Computed values

crystal, space group, system, method, V/N [Å³/atom], lab value
Rb, Im-3m, at 6 GPa, r2SCAN, 47.5, "Rb (Im-3m) at ambient pressure: volume 87.10 Å³/atom (5 K, diffraction)"
yttrium thallium sulfide YTlS2, R-3m, -, PBEsol, 25.0, -
chalcopyrite-type LiPN2, -, -, PET-OMat-S (machine-learned potential), 9.5, volume 9.31 Å³/atom (diffraction)
Ti3Al, P63/mmc, -, LDA, 15.6, "volume 16.72 Å³/atom (300 K, diffraction)"
copper silver oxide CuAgO, Cmme, -, r2SCAN, 15.2, -
InAl2NAs2, I-4m2, -, rSCAN, 19.1, -
PbS2, P42/mnm, -, r2SCAN, 26.6, -
C, Fd-3m, +0.8% biaxial strain in the (001) plane, AIREBO (force field), 5.7, "unstrained C (Fd-3m): volume 5.67 Å³/atom (303 K, diffraction)"
AlB3N4, P-4m2, -0.75% biaxial strain in the (100) plane, PBE+D3(BJ), 6.8, -
Li4Br3Cl, Pm-3m, -, PBE, 20.0, -
lanthanum phosphide LaP, P63/mmc, -, r2SCAN, 28.6, LaP (Fm-3m): volume 27.18 Å³/atom (diffraction)
LaRu3B2, P6/mmm, -, PET-OMAD-S (machine-learned potential), 13.3, volume 13.63 Å³/atom (diffraction)